DFT results

When Mn3TeO6 (R-3) is calculated with DFT-PBEsol, the volume per atom is 12.1 Å³/atom. Experimentally, it has a volume of 12.11 Å³/atom (293 K, diffraction).
We ran SCAN+rVV10 on YScRh2Te2 (P-4m2) and found that its theoretical band gap is 0.43 eV.
When NbAs (I41md) (-1.5% [110] uniaxial strain) is calculated with PET-OMat-S (machine-learned potential), the energy relative to the unstrained structure is 4.005 meV/atom and the uniaxial stress (tension positive) is -4.746 GPa.
We ran MACE-MPA-0 (machine-learned potential) on Fe2CoPt2Ni3 (Pmmm) (remark: without LO-TO splitting) and found that its highest-frequency Γ mode without LO–TO splitting is 237 1/cm.
When Ta4FeP (P4/mcc) (biaxial ε∥ = +1.2%, (001) plane) is calculated with DFT (r2SCAN), the a-axis lattice constant is 6.149 Å, the c is 5.028 Å, the calculated density is 14.16 g/cc, the mean NN distance is 2.550 Å, the min. Ta–1NN distance is 2.569 Å and the maximum first-shell Ta–neighbour separation r_max is 3.341 Å. As measured, unstrained Ta4FeP (Nb4CoSi type, P4/mcc) has a = 6.101, c = 5.006 Å (X-ray diffraction) and a density of 14.45 g/cm³ (X-ray density, X-ray diffraction).
We ran DFT-PBEsol on Mg3YTe4 (Cmmm) (+3% biaxial strain in the (001) plane) and found that its electronic density of states near the Fermi level (within about 0.2 eV) is 0.368 states/eV per atom, its energy relative to the unstrained structure is 12.82 meV/atom and its average in-plane normal stress (+ tensile, − compressive) is 2.594 GPa.
When Hg2Mg4S2Te3Se (Cm) is calculated with DFT-PBEsol, the volume per atom is 28.9 Å³/atom.
We ran DFT-PBEsol on Cs2CuBrCl6 (I4/mmm) (+4.5% shear, axes [001] and [100]) and found that its conduction-band effective mass is 0.25 m_e.
We ran PET-OMAD-S (machine-learned potential) on BaCu2O2 (I41/amd) (biaxial ε∥ = +3%, (110) plane) and found that its energy relative to the unstrained structure is 8.847 meV/atom and its average in-plane normal stress (+ tensile, − compressive) is 2.813 GPa.
We ran DFT (LDA) on CaMoF6 (Fm-3m) and found that its electronic density of states near the Fermi level (within about 0.2 eV) is 0.920 states/eV per atom, its spin polarisation near the Fermi level is 100 % and its largest on-site spin moment is 1.619 μ_B.
When Sr2Au6Pb (Fm-3m) is calculated with PET-MAD-S 1.6 (machine-learned potential), the volume per atom is 25.0 Å³/atom.
We ran PET-OMAD-S (machine-learned potential) on TaNi3 (Pmmn) (-0.5% biaxial strain in the (001) plane) and found that its energy relative to the unstrained structure is 0.722 meV/atom and its average in-plane normal stress (+ tensile, − compressive) is -1.946 GPa.